First-principles data

We ran r2SCANh on RbFeF6 (R-3m) (spins up-up-down) and found that its calculated band gap is 3.17 eV.
We ran rSCAN on Sc3Ga2Al3As8 (#35) and found that its calculated band gap is 0.95 eV.
We ran AM05 on TaNb2VN4 (#25) and found that its calculated band gap is 0.00 eV.
When AuCo2Sn2 (Pmma) is calculated with LDA, the calculated band gap is 0.00 eV.
We ran OFR2 on Mo6Pt7 (R-3m) (on the lattice of Ta6Pt7) and found that its calculated band gap is 0.00 eV.
When NpOs2Si2 (#139) is calculated with rMS-RPBEl, the calculated band gap is 0.00 eV.
We ran r2SCAN on molybdenum diarsenide (#36) (at p = 3 GPa) and found that its calculated band gap is 0.00 eV. Experiment gives MoAs2 (C2/m) at ambient pressure a band gap of 0 eV (a metal, no gap).
We ran PBEsol on Co2Cu4AgPt (#25) and found that its calculated band gap is 0.00 eV.
When CsRbAg2Br6 (P4/mmm) (P4/mmm order with 33% unlike pairs) is calculated with HSE06, the calculated band gap is 0.00 eV.
When Fe6In2N (P4/mmm) is calculated with LDA, the calculated band gap is 0.00 eV.
When TaCo3 (#139) is calculated with HSEsol, the calculated band gap is 0.00 eV.
When Sr2TiBiSe6 (#148) is calculated with OFR2, the calculated band gap is 0.00 eV.
When Ni3Si (Pm-3m) (+2% biaxial strain in the (110) plane) is calculated with AM05, the calculated band gap is 0.00 eV. In experiments on unstrained Ni3Si (Pm-3m), the band gap is 0 eV (metallic, no gap).
When C16H4F10N4 (#2) (at p = 4 GPa) is calculated with mBEEF, the calculated band gap is 2.21 eV.
When W2Ru5 (#166) is calculated with vdW-DF2, the calculated band gap is 0.00 eV.
When In5GaP4Sb2 (Pm) is calculated with HSE06, the calculated band gap is 0.27 eV.
When PbCaZnS3 (#63) is calculated with HSE06, the calculated band gap is 2.89 eV.
We ran TPSSh on Cd5Hg3S8 (#156) (P3m1 site ordering, fraction of unlike pairs = 12%) and found that its calculated band gap is 0.95 eV.
When C5H4F2OS2 (C2/c) is calculated with HSE06+D3(BJ), the calculated band gap is 4.52 eV.
When In2Sb2Se3Te3 (#10) (fixed Bi2Sb2Se3Te3 cell) is calculated with rVV10, the calculated band gap is 0.00 eV.
When Ti2HfMoC4 (#12) ((001) in-plane biaxial strain of +0.75%) is calculated with HSE06, the calculated band gap is 0.00 eV.
We ran HSE06 on RhCu7 (#225) ((001) in-plane biaxial strain of +1%) and found that its calculated band gap is 0.00 eV.
We ran WC on Sn4SSe3 (#123) and found that its calculated band gap is 0.00 eV. In experiments on Sn4SSe3 (alloy, Pnma), the band gap is 0.99 eV (77 K).
We ran HSE06 on HfNb2Pd15Si3 (#65) (+0.8% [010] uniaxial strain) and found that its calculated band gap is 0.00 eV.
We ran PBEsol on Rh3IrAl4 (#123) (+2% (110) biaxial strain, out-of-plane dimension fixed) and found that its calculated band gap is 0.00 eV.
We ran HSE06 on K2Ge2F4ICl (#6) and found that its calculated band gap is 4.22 eV.
We ran BEEF-vdW on SnSi7C2Ge6 (R3m) (+1.6% biaxial strain in the (0001) plane) and found that its calculated band gap is 0.00 eV.
When Cr4Co2CAs (#164) (fixed Cr4Zn2CAs cell) is calculated with HSE06, the calculated band gap is 0.00 eV.
When SnGeSi4 (P3m1) is calculated with HSE03, the calculated band gap is 0.52 eV.
We ran rVV10 on Cr2MoS2Se4 (#156) and found that its calculated band gap is 0.54 eV.
When GdNaS2 (#166) is calculated with HSE06, the calculated band gap is 2.88 eV. Experiment gives GdNaS2 (R-3m) an optical gap of 3.76 eV (at room temperature, from photoluminescence excitation spectra, on an Eu-doped single crystal).
When Pb2MgSn2S5 (#166) is calculated with HSE06, the calculated band gap is 0.33 eV.